First-principles data

Formula  Symmetry  Case  lab value  Functional  Remark  Result
AlTiTaO6  P42nm  -  -  TASK  -  calculated band gap 3.1 eV
TiPt4Se10  P-3m1  neutral Pt self-interstitial, 45-atom simulation cell  -  TM  -  density of states within about 0.4 eV of the Fermi level 0.255 states/eV per atom
(100)-oriented MgTiIrPt surface  I-4m2  10.3-Å-thick slab  -  HSE06  -  calculated band gap 0.0 eV
Y5Ru4Ni  P4/mmm  (101) surface, 9.9 Å film  -  r2SCAN  -  density of states within about 0.2 eV of the Fermi level 0.729 states/eV per atom
orthorhombic CuGeO3  Pmma  Cu-site Mn, substitution level 1/6  -  r²SCAN+rVV10  not the ground state  net spin moment of the cell 8.002 μB; largest spin moment on one atom 3.430 μB
TaVO5  Pnma  Pb substituting for V, 1 in 4  -  r2SCAN  -  net spin moment of the cell 1 μB; largest spin moment on one atom 0.678 μB
(110)-oriented Ag2Cu3 surface  P4/nmm  8.1-Å-thick slab  -  HSE06  doubtful  work function 4.4 eV
AgZnAsO4  I-4  -  -  r2SCAN  -  lattice constant a 5.048 Å; lattice constant c 8.003 Å; density 5.085 g/cm³; mean distance to the nearest neighbour 1.829 Å; shortest distance between two atoms 1.693 Å
Zr2Pt2SSe7  P3m1  Se-site Bi (site 3 of 7), substitution level 1/21  -  LDA  doubtful: it includes the strain energy of another functional's geometry  substitution energy 2.4 eV
RhPt6Au  P4/mmm  neutral missing Pt atom (next to 8 Pt and 4 Rh), 32-atom simulation cell  -  r2SCAN  -  mean outward shift of the defect site's first shell of neighbours -0.078 Å; largest shift of a host atom 0.095 Å
Bi3Te2S  P-3m1  Te-site Cl (6-fold site), substitution level 1/12  -  LDA  -  calculated gap between filled and empty levels 0.000 eV
ZrTiZnGa  I-4m2  -  -  PBEsol  -  density of states within about 0.4 eV of the Fermi level 0.771 states/eV per atom
Ni3Si4  C2/m  (010) surface, 5.4 Å film  -  HSE06  -  calculated band gap 0.0 eV
MgWO4  C2/c  -  MgWO4 (P2/c): band gap 4.95 eV (77 K, excitation threshold of thermally stimulated luminescence)  OFR2  -  calculated band gap 4.0 eV
Ni2Zr3Ge4  C2/m  -  -  r2SCAN  -  density of states within about 0.4 eV of the Fermi level 0.470 states/eV per atom
ScNbCo2  P4/mmm  (110) surface, 8.6 Å film  -  MGGAC  -  calculated band gap 0.0 eV